Calculated properties

rock-salt TaC in Fm-3m, -3% uniaxial strain along [111] | LAK | mean density of states in a window of roughly ±0.2 eV centred on EF 0.283 states/eV per atom | average vF 10.42 10⁵ m/s
Nb2O5 in No. 55 | r²SCAN | V/N 17 Å³ per atom [observed: Nb2O5 (C2/c): volume 11.91 Å³/atom (diffraction)]
Ba2ZnO3 in No. 15 | PBEsol (remark: doubtful) | direction-averaged hole mass mh (harmonic mean) 1.998 mₑ
In2Ga4Se3S3, sheet | PBEsol (remark: doubtful) | shortest Ga–neighbor distance in the first coordination shell 2.304 angstrom
MnCoNi4Al4 in No. 99, biaxially strained by +3% in the (001) plane | PBEsol | calculated energy band gap 0.0 eV
AgCuTl2S4 in No. 82 | MACE-MPA-0 (machine-learned potential) (remark: without LO-TO splitting) | maximum zone-center phonon frequency (no LO-TO splitting) 264 cm^-1
Na3Ag2 in No. 123, P = 1 GPa | PBEsol | a-axis lattice constant 3.667 angstrom | unit cell dimension c 16.95 angstrom | theoretical density 4.149 g/cm^3 | average nearest-neighbour interatomic distance 3.045 angstrom | shortest Ag–neighbor distance in the first coordination shell 2.964 angstrom | longest Ag–neighbour distance in the first coordination sphere 3.087 angstrom
PbGeCSi in No. 160 | LDA (remark: doubtful: it includes the strain energy of another functional's geometry) | formation energy 0.3 eV per atom
Hg2STe in No. 156 | PBEsol | a-axis lattice constant 4.381 angstrom | unit cell dimension c 7.210 angstrom | theoretical density 7.771 g/cm^3 | average nearest-neighbour interatomic distance 2.618 angstrom | shortest Te–neighbor distance in the first coordination shell 2.773 angstrom | longest Te–neighbour distance in the first coordination sphere 2.819 angstrom
TaNbCN in No. 6 | LDA | V/N 13 Å³ per atom
Cs3CoF6 in No. 225 | PBE (remark: not the ground state) | formation energy -2.4 eV per atom
YSc2N3 in No. 164 | PBEsol | V/N 12 Å³ per atom
Ge3SiO8 in No. 5, biaxially strained by +1% in the (001) plane | PBEsol | direction-averaged hole mass mh (harmonic mean) 2.784 mₑ | strain energy Es 0.215 meV/atom | mean in-plane stress σ∥ (positive = tensile) 0.450 GPa
PtSi in No. 221 | PBE | mean density of states in a window of roughly ±0.2 eV centred on EF 0.354 states/eV per atom | average vF 9.189 10⁵ m/s
Sn2Zn3As2O2 in No. 139 | r²SCAN | V/N 17 Å³ per atom
H2ZnO2, atomically thin sheet, biaxial strain ε∥ = +2% | PBE | IP 3.9 eV
Ru4RhCo3 in No. 25, biaxially strained by +2% in the (001) plane | PBEsol | a-axis lattice constant 2.688 angstrom | lattice parameter b 4.196 angstrom | unit cell dimension c 8.900 angstrom | theoretical density 11.31 g/cm^3 | average nearest-neighbour interatomic distance 2.562 angstrom | shortest Co–neighbor distance in the first coordination shell 2.522 angstrom
Ta2NbSe2Te4 in No. 8, under uniaxial strain of +1.5% in the [001] direction | PBE+D3(BJ) | a-axis lattice constant 14.09 angstrom | lattice parameter b 3.524 angstrom | unit cell dimension c 9.122 angstrom | theoretical density 8.740 g/cm^3 | average nearest-neighbour interatomic distance 2.642 angstrom | shortest Nb–neighbor distance in the first coordination shell 2.556 angstrom
CdNiCl4 in No. 12, under uniaxial strain of -2.4% in the [010] direction | rVV10 | a-axis lattice constant 11.64 angstrom | lattice parameter b 3.582 angstrom | unit cell dimension c 6.535 angstrom | theoretical density 3.885 g/cm^3 | average nearest-neighbour interatomic distance 2.477 angstrom | shortest Cl–neighbor distance in the first coordination shell 2.440 angstrom
Cd2TeS in No. 123 | PET-OMat-S (machine-learned potential) | VRH shear modulus G 25.69 GPa | Young's modulus E in the Hill approximation 66.41 GPa | elastic constant C11 86.98 GPa | elastic constant C12 38.17 GPa | elastic constant C13 31.98 GPa | elastic constant C33 102.0 GPa
AuCu3-type ScIn3 in Pm-3m | PBEsol | isotropic aggregate VP 3.725 km s⁻¹ | polycrystalline shear wave velocity 1.921 km s⁻¹ | Debye temperature from elastic constants 228.2 K
ScInAl2O6 in R3 | PBEsol | calculated direct band gap 3.477 eV
Fe2PtPd in No. 123, -3% biaxial strain parallel to (100), zero out-of-plane strain | EAM (force field) | strain energy Es 31.55 meV/atom | mean in-plane stress σ∥ (positive = tensile) -13.81 GPa
MnFeNi in Imm2, +1.2% biaxial strain in the (001) plane | MEAM (force field) | V/N 12 Å³ per atom
HfZrO4 in No. 12 | LAK (remark: doubtful: it includes the strain energy of another functional's geometry) | formation energy -3.8 eV per atom
Al2PAs in P3m1, -3% uniaxial strain along [0001], other dimensions held | PBEsol | lowest zone-centre optic mode frequency (negative when imaginary) 74.15 cm^-1 | mean high-frequency relative permittivity 8.917
Nb2CN in No. 166 | LDA | mean density of states in a window of roughly ±0.4 eV centred on EF 0.324 states/eV per atom
In4Se3S in No. 156, biaxially strained by +2% in the (0001) plane | HSE06 | calculated energy band gap 0.8 eV
calcite-type ZnCO3, +1.5% biaxial strain parallel to (0001), zero out-of-plane strain | GLLB-SC | electron effective mass 0.70 mₑ
BeZn2SSe2 in P3m1 | PET-OMat-S (machine-learned potential) | lowest zone-centre optic mode frequency (negative when imaginary) 50.56 cm^-1
KCaCO3F in No. 187, biaxially strained by -2% in the (0001) plane | revTPSS | calculated direct band gap 4.873 eV
Ga3AlAs3Sb in No. 156, biaxially strained by -2.4% in the (10-10) plane | PBEsol | V/N 24 Å³ per atom